Calculations on ordered Sn₀.₅Si₀.₅O₂ (No. 3) (-0.75% uniaxial strain along [010]) with HSE06@PBE yield a calculated band gap E_g of 4.51 eV.
Calculations on a freestanding sheet of ordered YCI₀.₅Br₀.₅ with GGA-PBE yield a heat of formation of -1.08 eV atom⁻¹.
Calculations on ScGe₂SbTe₅ (No. 156) with rev-vdW-DF2 yield a volume per atom of 29.1 Å^3/atom.
Calculations on AuInSe₂ (gold indium selenide) (No. 156) with MACE-MPA-0 (machine-learned potential) yield a bulk elastic modulus of 29 GPa.
With optB88-vdW, we obtain for ordered NaMnP₀.₂₅As₀.₇₅ (No. 25) (spins ferromagnetic) a near-Fermi-level density of states (DOS, window half-width ≈ 0.4 eV) of 0.593 states/eV per atom, a spin polarisation in the vicinity of the Fermi level of -12.44 % and a largest atomic spin magnetic moment of 1.670 μB.
With MS2, we obtain for perovskite potassium magnesium fluoride (remark: doubtful) a harmonic average of the effective mass of holes over crystal directions of 2.556 m_0.
With GGA-PBE, we obtain for zinc sulfide (ZnS) (No. 160) a volume per atom of 20.2 Å^3/atom. Experimentally, ZnS (P63mc) has a volume of 19.81 Å³/atom (diffraction).
With PBE+D3(BJ), we obtain for Ge2SiN4 (Cc) (-0.5% biaxial strain in the (001) plane) (remark: doubtful) a harmonic average of the effective mass of holes over crystal directions of 1.422 m_0.